Compound & Space group & Theory & Result & measured \\
\hline
BaPt$_{3}$Zn$_{5}$ & Cmcm, orthorhombic & r²SCAN+rVV10 & V/N 18.7 Å³ per atom & - \\
BeZrN$_{2}$ & Cm, monoclinic & GGA-PBE & enthalpy of formation -1.18 eV per atom & - \\
KNb3O8 & Pm-3m & r²SCAN & enthalpy of formation -2.31 eV per atom & - \\
ZnSO$_{4}$ & I$\bar{4}$, tetragonal & an optimally tuned hybrid (PBE-based, with a spin-orbit correction) & calculated lowest direct band gap minus fundamental band gap from the optimally tuned hybrid 0.53 eV & - \\
Pd2InGa & P21 & r²SCAN & V/N 16.4 Å³ per atom & - \\
NiHf$_{2}$Te$_{2}$ & I4/mmm, tetragonal & r²SCAN+rVV10 & magnetic moment 0.00 μ_B/atom & - \\
MgAl2Se4 & Fd-3m & HSEsol & magnetic moment 0.00 μ_B/atom & - \\
MnVF$_{5}$ & C2/c, monoclinic & GGA-PBE & magnetic moment 0.00 μ_B/atom & - \\
CsSiF$_{5}$ & Imm2, orthorhombic & HSE06 & V/N 25.9 Å³ per atom & - \\
β-Cu$_{3}$Sb & - & r²SCAN+rVV10 & enthalpy of formation 0.20 eV per atom & Cu3Sb (phase not stated): formation enthalpy -2.5 kcal/mol (298 K) \\
KMn$_{2}$O$_{4}$ & P2$_{1}$/m, monoclinic & r²SCAN+U & calculated direct gap E$_{g}$^dir 1.42 eV & - \\
RbCr(SeO4)2 & P-3 & r²SCAN & mass density 3.85 g/cc; decomposition energy (negative if stable) -21 meV per atom; energy of cohesion 3.98 eV per atom & - \\
NaZnBi & P4/nmm, tetragonal & r²SCAN+rVV10 & enthalpy of formation -0.26 eV per atom & - \\
Cu$_{2}$ZrCl$_{6}$ & P$\bar{3}$, trigonal & HSE06+D3 & enthalpy of formation -1.39 eV per atom & - \\
K$_{3}$Sc$_{3}$Zr$_{2}$O$_{10}$ & Cm, monoclinic & r²SCAN+rVV10 & modulus of rigidity 40 GPa & - \\
defect chalcopyrite CdGa$_{2}$S$_{4}$ & I$\bar{4}$, tetragonal & r²SCAN+rVV10 & V/N 22.4 Å³ per atom & volume 22.37 Å³/atom (diffraction) \\
Cs$_{2}$NaMoF$_{6}$ & Fm$\bar{3}$m, cubic & r²SCAN+U & r2SCAN+U thermal pressure coefficient at 300 K 3.39 MPa/K & - \\
V$_{7}$O$_{12}$ & P$\bar{1}$, triclinic & r²SCAN+U & mass density 4.59 g/cc & - \\
KVH3 & Pm-3m & GGA-PBE & largest atom-resolved magnetic moment 1.95 μB; volume magnetization μ$_{0M}$ 0.00 T; energy of the lowest non-ferromagnetic order relative to the ferromagnetic state -146 meV per magnetic atom & - \\
Ta$_{2}$NbN$_{3}$ & P$\bar{6}$2m, hexagonal & PBEsol, Reuss's bound at 300 K & Reuss-averaged bulk modulus at 300 K (PBEsol) 344 GPa & - \\
YPtGe & Pnma, orthorhombic & GGA-PBE & enthalpy of formation -1.14 eV per atom & - \\
RbAuSe$_{3}$ & C2/c, monoclinic & r²SCAN+rVV10 & calculated direct gap E$_{g}$^dir 1.53 eV & - \\
Sr(ClO$_{4}$)$_{2}$ & C2/c, monoclinic & r²SCAN+rVV10 & calculated band gap E$_{g}$ 6.59 eV & - \\
ReIr$_{3}$ & Pm$\bar{3}$m, cubic & GGA-PBE & calculated band gap E$_{g}$ 0.00 eV & - \\